DFT results

Calculations on delafossite YCuO<sub>2</sub> (R-3m) with GGA-PBEsol (remark: without LO-TO splitting) yield a top optical phonon of 674 cm⁻¹.
Calculations on Mo4STe7 (P3m1) (-3% uniaxial strain along [0001]) with rVV10 (remark: without LO-TO splitting) yield a top optical phonon of 344 cm⁻¹.
With r2SCAN+D3(BJ), we obtain for CuAu-ordered CuInS<sub>2</sub> an energy of formation of -0.7 eV per atom. Experimentally, CuInS2 (I-42d) has a formation enthalpy of -221.7 kJ/mol.
Calculations on Rb<sub>4</sub>H<sub>3</sub>Cl (Pm-3m) with PET-OMAD-S (machine-learned potential) yield a shear modulus (Hill average) of 8.72 GPa, a Young's modulus (Hill average) of 21.03 GPa, a highest zone-centre vibration of the computed cell of 506.9 cm⁻¹, an energy of mixing from RbCl and RbH in the Fm-3m structure of 19.32 meV/atom, a Poisson's ratio (Hill average) of 0.206 and a longitudinal speed of sound in a polycrystal of 2.999 km/s.
With GLLB-SC, we obtain for RbKPdBr4 (Pmmm) (at 3 GPa) a theoretical smallest direct gap of 2.301 eV.
With r²SCAN, we obtain for Sc2S3 (R-3c) a volume of 21 Å³ per atom.
Calculations on CaInVF<sub>6</sub> (P312) (under uniaxial strain of -2.25% in the [0001] direction, other dimensions fixed) with GGA-PBEsol (remark: without LO-TO splitting) yield a top optical phonon of 493 cm⁻¹.
Calculations on CoPt2 (C2/m) with HISS yield a volume of 15 Å³ per atom.
With r²SCAN, we obtain for CsKRb2Na4Te4 (I4mm) a static permittivity of 8.
Calculations on ZrTiS<sub>4</sub>Br<sub>3</sub>Cl (P1) with HSE06+D3(BJ) yield a bulk modulus of 27 GPa.
With r²SCAN, we obtain for Rh<sub>2</sub>CdCu<sub>3</sub> (Cmmm) (fixed Rh<sub>2</sub>CdZn<sub>3</sub> cell) (remark: without LO-TO splitting) a top optical phonon of 203 cm⁻¹.
With rVV10, we obtain for Bi<sub>4</sub>S<sub>4</sub>Br<sub>2</sub>ICl (Fmm2) (remark: doubtful: it relaxed to a cell whose proportions differ from the given one's by over 8%) an energy of formation of -0.7 eV per atom.